Formula  Symmetry  Method  Remark  Result  experiment
Ca2MnPt2  #71  r2SCAN  -  largest atomic moment 4.08 μB; magnetisation 0.00 T; size of the spin polarisation at Fermi level 0.00 %; lead of parallel spins over the best other order -37 meV per magnetic atom  -
spinel Cu2GeO4  #141  r2SCAN  -  largest atomic moment 0.67 μB; magnetisation 0.00 T; lead of parallel spins over the best other order -22 meV per magnetic atom  ordered moment 0.89 μB (for Cu, 2 K, neutron powder diffraction)
Ca5V3O12  #62  r2SCAN  the magnetic order is undecided  largest atomic moment 0.35 μB; magnetisation 0.04 T; size of the spin polarisation at Fermi level 100 %; lead of parallel spins over the best other order 0.0 meV per magnetic atom  -
GdScO3  Pnma  r2SCAN  -  largest atomic moment 6.85 μB; magnetisation 0.00 T; lead of parallel spins over the best other order -2 meV per magnetic atom  -
CoO2  C2/m  r2SCAN+U  -  largest atomic moment 0.88 μB; magnetisation 0.00 T; lead of parallel spins over the best other order -11 meV per magnetic atom  -
Co2NbGa  #225  r2SCAN  -  largest atomic moment 1.18 μB; magnetisation 0.45 T; size of the spin polarisation at Fermi level 100 %; lead of parallel spins over the best other order 121 meV per magnetic atom  saturation moment per atom 0.4525 μB (5 K, SQUID magnetometry)
In3VO6  #148  r2SCAN+U  the magnetic order is undecided  largest atomic moment 1.57 μB; magnetisation 0.19 T; lead of parallel spins over the best other order 0.0 meV per magnetic atom  -
Bi2FeGaO6  #1  HSE06  -  largest atomic moment 3.79 μB; magnetisation 0.00 T; lead of parallel spins over the best other order -67 meV per magnetic atom  -
TiFeGe  #189  r2SCAN  -  largest atomic moment 2.29 μB; magnetisation 0.00 T; size of the spin polarisation at Fermi level 0.00 %; lead of parallel spins over the best other order -92 meV per magnetic atom  -
CaW2O6  #62  HSE06  the magnetic order is undecided  largest atomic moment 0.22 μB; magnetisation 0.10 T; lead of parallel spins over the best other order 2.7 meV per magnetic atom  -
Li3WO4  #13  r2SCAN  the magnetic order is undecided  largest atomic moment 0.34 μB; magnetisation 0.00 T; lead of parallel spins over the best other order -5 meV per magnetic atom  -
LiNbO3-type LiUO3  -  r2SCAN  -  largest atomic moment 0.92 μB; magnetisation 0.00 T; lead of parallel spins over the best other order -7 meV per magnetic atom  -